DFT results

We ran DFT (r2SCAN) on CoMo5 [C2/m, No. 12] and found that its average volume per atom is 14.9 Å³/atom.

We ran DFT (r2SCAN) on AuAlNb6 [Pm-3, No. 200] and found that its average volume per atom is 17.6 Å³/atom.

When CdPb4S3Se2 [I4mm, No. 107] is calculated with PET-OMat-S (machine-learned potential), the average volume per atom is 27.1 Å³/atom.

We ran DFT (PBEsol) on ordered In0.5Ga0.5Se [Imma, No. 74] and found that its average volume per atom is 22.4 Å³/atom.

We ran DFT (PBEsol) on Ga3BAs4 [P3m1, No. 156] and found that its average volume per atom is 20.4 Å³/atom.

We ran hybrid DFT (HSE06) on Cd2ZnC10N4O8H14Cl4 [P-1, No. 2] and found that its average volume per atom is 12.9 Å³/atom.

When Au2Ge3 [P63/mmc, No. 194] is calculated with rVV10, the average volume per atom is 21.1 Å³/atom.

When thiourea (CH4N2S) phase VI (at 1 GPa) is calculated with PET-OMat-S+D3(BJ) (machine-learned potential), the average volume per atom is 9.7 Å³/atom.

When Co3Nb4 [P6/mmm, No. 191] is calculated with r²SCAN+rVV10, the average volume per atom is 14.3 Å³/atom.

When Al3Cu2Pd [P4/mmm, No. 123] (-1.6% biaxial strain in the (001) plane) is calculated with DFT (PBEsol), the average volume per atom is 13.2 Å³/atom.

We ran PET-MAD-S 1.6 (machine-learned potential) on Ag10AuPt [Cm, No. 8] (+0.8% uniaxial strain along [010]) and found that its average volume per atom is 17.3 Å³/atom.

Measurements on unstrained Co2Nb (Fd-3m) find a volume of 12.95 Å³/atom (diffraction). When Co2Nb [P63/mmc, No. 194] (+1.6% biaxial strain in the (0001) plane) is calculated with PET-OMat-S (machine-learned potential), the average volume per atom is 12.9 Å³/atom.

When Ni2Ti [Immm, No. 71] is calculated with SevenNet-l3i5 (machine-learned potential) (remark: doubtful: it relaxed to a cell whose proportions differ from the given one's by over 8%), the average volume per atom is 12.3 Å³/atom.

We ran rSCAN on Be3MgSe4 [P-43m, No. 215] (+3% biaxial strain in the (001) plane) and found that its average volume per atom is 19.9 Å³/atom.

When ZnPbTe2 [R3m, No. 160] (+2% biaxial strain in the (0001) plane) is calculated with r²SCAN+D3(BJ), the average volume per atom is 35.2 Å³/atom.

When MoTaCN [P3m1, No. 156] (P3m1 order with 19% unlike pairs) is calculated with DFT (r2SCAN), the average volume per atom is 10.7 Å³/atom.

In experiments on PbO2 (P42/mnm), the volume is 13.87 Å³/atom (diffraction). We ran WC on β-lead dioxide [P42/mnm, No. 136] and found that its average volume per atom is 14.1 Å³/atom.

When Fe2P-type Pd2Ge is calculated with DFT (r2SCAN), the average volume per atom is 15.1 Å³/atom.

When Mg2GeSiO6 [Cc, No. 9] (+2.4% uniaxial strain along [001]) is calculated with rigid-ion Morse (force field) (remark: doubtful: this method may have relaxed the cell to another structure than the given one), the average volume per atom is 11.8 Å³/atom.

When Al6Cu [I4/mmm, No. 139] (-1.5% biaxial strain in the (001) plane) is calculated with EAM (force field), the average volume per atom is 14.8 Å³/atom.

When Sn6Cu5Au [P-3m1, No. 164] is calculated with DFT (PBEsol), the average volume per atom is 19.0 Å³/atom.

Measurements on C6H12N2O8 (P-1) find a volume of 8.99 Å³/atom (120 K, diffraction). When C6H12N2O8 [P-1] is calculated with r²SCAN+D3(BJ)-ATM, the average volume per atom is 8.7 Å³/atom.

When TaTiZr4N6 [Amm2, No. 38] (-2% biaxial strain in the (100) plane) is calculated with DFT (PBEsol), the average volume per atom is 10.8 Å³/atom.

When hafnium disulfide [Fd-3m, No. 227] is calculated with rev-vdW-DF2, the average volume per atom is 22.4 Å³/atom.